PbS4W(001) surface [#88], 3.9-Å-thick slab
functional: DFT (PBEsol)
surface energy γ: 0.15 J/m²

ordered Hf0.5Zr2.5N2 [#6]
functional: DFT (PBE)
volume per atom: 14.5 Å3/atom

Mg4SeSTe2 [Pm]
functional: PET-MAD-S 1.6 (machine-learned potential)
bulk modulus B0: 43 GPa

L10 AgAu [#123]
functional: RPBE
bulk modulus B0: 91 GPa

B3 AlP
functional: DFT (PBE)
volume per atom: 20.9 Å3/atom

LiMnRhO4 [Imma]
functional: PBEsol+U
highest spin magnetic moment among all atomic sites: 3.127 μ_B

AlB2-type B2V
functional: PET-MAD-S 1.6 (machine-learned potential)
volume per atom: 7.7 Å3/atom
expt.: volume = 7.82 Å³/atom (diffraction)

alpha-Si3N4 [P31c], S substituting for N (site 4 of 4), 1 in 16
functional: MACE-MPA-0 (machine-learned potential)
energy of substitution: 2.47 eV

ordered W0.5Mo0.5Si2(110) surface [#123], 9.0-Å-thick slab
functional: DFT (PBE)
work function Φ: 4.28 eV

Mo2SSe4Te3W2 [#6]
functional: r²SCAN+D3(BJ)
ΔEf: -0.52 eV atom⁻¹

Fe6Co5Ni [Pmmm], neutral Co vacancy (site 2 of 3), 24-atom cell
functional: DFT (PBE)
electronic density of states near the Fermi level (within about 0.4 eV): 0.806 states/eV per atom
DOS spin polarization near EF: -61.99 %
net magnetic moment of the simulation cell (spin only): 50.75 μ_B
highest spin magnetic moment among all atomic sites: 2.837 μ_B

Bi3Cl3Pb2Sr2 [#8]
functional: DFT (PBE)
mean interatomic distance between bismuth and its 6 nearest neighbouring atoms: 3.397 Å

Fe5Ni2 [#12]
functional: EAM (force field)
remark: without LO-TO splitting
ω_max(Γ): 275 cm⁻¹

SrCaBr4 [R-3m], neutral Ca vacancy, 24-atom cell
functional: DFT (PBE)
average outward breathing displacement of the defect's nearest neighbours: 0.135 Å
largest atomic shift in the host crystal: 0.147 Å

IrNiSi [#189]
functional: DFT-LDA
calculated energy gap: 0.00 eV

Li2Ag2SO [Immm]
functional: DFT (PBEsol)
reciprocal of the direction-averaged inverse hole effective mass: 0.926 m_0